DFT results

When La2FeRhGe4 in Amm2 is calculated with DFT-PBEsol, the cell volume per atom is 19.4 Å3/atom.
When C8H10N2O6 (P1) at ambient pressure is measured, the volume is 9.63 Å³/atom (293 K, diffraction). We ran r2SCAN+D3(BJ) on C8H10N2O6 in P1 (at 1.5 GPa) and found that its cell volume per atom is 8.3 Å3/atom.